DFT results

Crystal  Space group  System  Method  Remark  Result  experimental value
MgLuYAl  F-43m  (110) surface, 5.1 Å film  PBE  -  density of states within about 0.2 eV of the Fermi energy 1.410 states/eV per atom  -
SbVSe₄  No. 187  Cl_Se center (next to 3 Sb), doped with 25% chlorine  MS2  -  density of states within about 0.4 eV of the Fermi energy 0.238 states/eV per atom; spin polarisation in the vicinity of the Fermi level 36.09 %; net spin magnetization integrated over the cell 1.056 μB; maximum site-projected spin moment 1.126 μB  -
(100) Cd₃Hg₂SeTe₄ surface  No. 119  7.0 Å thick film  r²SCAN  -  ionization potential (IP) 5.3 eV  -
Mg3CdO4  P4/mmm  Cl substituting for O (site 2 of 3), under -1% of biaxial strain in the (001) plane, 1 in 16  PBE  -  substitution energy E_sub 4.2 eV  -
RhF3  R-3c  -  HSE06@PBE  -  calculated widest band gap in the vicinity of the Fermi level 2.597 eV; calculated E_LUMO − E_HOMO 2.597 eV  -
LiC₆  No. 65  -  PBEsol  -  length of lattice vector a 4.312 angstrom; cell length b 7.471 angstrom; lattice parameter c 3.657 angstrom  -
(10-10) AgAl surface  No. 166  5.9 Å thick film  PBEsol  -  electron work function 4.4 eV  -
Pb₂SeS  -  two-dimensional (2D) nanosheet  r²SCAN  -  length of lattice vector a 4.310 angstrom; average distance from each atom to its closest neighbor 2.724 angstrom; thickness between the outermost atoms 2.883 angstrom; average nearest-neighbor distance around Se (CN = 5) 2.997 angstrom; average nearest-neighbor distance around S (CN = 5) 2.972 angstrom  -
(111) β1-trinickel silicide surface  -  6.1 Å thick film  PBEsol  -  electron work function 5.0 eV  -
MgZnSn₂O₆  No. 146  In_Sn center (site 2 of 2), on 1 of 8 sublattice sites  MACE-MPA-0 (machine-learned potential)  -  substitution energy E_sub 1.2 eV  -
TaWS₄  No. 8  two-dimensional (2D) nanosheet, 1-layer-thick film  PBE+D3(BJ)  -  electron work function 5.8 eV  -
Sc₂AlN₃  No. 11  V_Sc⁰ center (site 1 of 2), 24 atoms per supercell, pure elements as reference  MACE-MPA-0 (machine-learned potential)  -  ΔEf 8.1 eV  -
(11-20) CaHfO₂F₂ surface  No. 160  7.3 Å thick film  LDA  -  average distance from each atom to its closest neighbor 2.052 angstrom; distance between the top and bottom atomic planes of the slab 6.268 angstrom; minimum interatomic distance 1.915 angstrom  -
zinc metastannate  No. 12  -  SevenNet-0 (machine-learned potential)  -  volume 13 Å³/atom  -
(100) TiNbO₄ surface  No. 119  3.9 Å thick film  PBEsol  -  electron work function 4.0 eV  -
Sn₂Ge₅Si  No. 160  Ge_Sn⁰ center (next to 1 Ge and 3 Sn), supercell size: 32 atoms  LDA  -  density of states within about 0.4 eV of the Fermi energy 0.127 states/eV per atom  -
(110) nickel monosilicide surface  No. 59  11.0 Å thick film  PBEsol  -  electron work function 4.8 eV  NiSi (Pnma): work function = 4.84 eV
WMoP₂Cl₂  No. 156  Te_Cl center (next to 3 Mo), on 1 of 8 sublattice sites  PBE+D3(BJ)  -  substitution energy E_sub 1.3 eV  -
In₂Al₃SbAs₄  No. 1  V_Al⁰ center (site 1 of 3), 30 atoms per supercell, pure elements as reference  r²SCAN+rVV10  doubtful: it includes the strain energy of another functional's geometry  ΔEf 2.8 eV  -
K₃Na₃Sb₂O₈  No. 3  -  MACE-MPA-0+D3(BJ) (machine-learned potential)  -  incompressibility 60 GPa  -
WMoS2Se2  Cm  sheet, 2 layers  GLLB-SC  -  calculated E_gap 1.9 eV  WMoS2Se2 (alloy, P63/mmc): optical gap = 1.74 eV (nanostructure, UV-Vis absorbance)
orthorhombic lead(II) fluoride  -  -  GLLB-SC  -  calculated direct band gap 7.362 eV  PbF2 (Fm-3m): band gap = 5.84 eV (298 K, reflectance)
Rb₂NiO₂  No. 139  -  PBE  -  length of lattice vector a 4.247 angstrom; lattice parameter c 13.16 angstrom; D_calc 3.660 g cm⁻³; average distance from each atom to its closest neighbor 2.181 angstrom; average nearest-neighbor distance around Rb (CN = 5) 2.994 angstrom  a = 4.166, c = 13.146 Å (diffraction)
(100) KMgBi surface  No. 129  12.2 Å thick film  PBE  -  calculated direct band gap 0.440 eV  bulk KMgBi (P4/nmm): band gap = 0.02 eV (single crystal, 5.2 K, scanning tunnelling spectroscopy)
Mg2SnSiN4  I-4  (100) surface, 11.8 Å film  PBE+D3  doubtful: it includes the strain energy of another functional's geometry  E_surf 3.1 J m⁻²  -
K₂PtS₂  No. 12  Cu_Pt center, on 1 of 7 sublattice sites  PET-OMat-S (machine-learned potential)  -  substitution energy E_sub 0.9 eV  -
vacancy-ordered double perovskite cesium hexaiodostannate  -  -  PBEsol  -  E_form -1.1 eV atom⁻¹  -
(11-20) InGaPSb surface  No. 156  4.2 Å thick film  LDA  -  EA 3.9 eV  -
Hf2TiVO8  Pm  F substituting for O (site 3 of 8), 1 in 16  WC  -  net spin magnetization integrated over the cell 3 μB; maximum site-projected spin moment 1.500 μB  -
(001) MnP-type palladium monosilicide surface  No. 62  9.3 Å thick film  PBE  -  calculated E_gap 0.0 eV  bulk PdSi (B31, Pnma): band gap = 0 eV (a metal, no gap)
LaYH₂O₄  No. 6  Hᵢ⁰ center, 32 atoms per supercell, pure elements as reference  SCAN  doubtful: it includes the strain energy of another functional's geometry  ΔEf 2.3 eV  -
SnGeN₂  No. 46  -  HSE06+D3(BJ)  -  calculated E_gap 1.1 eV  -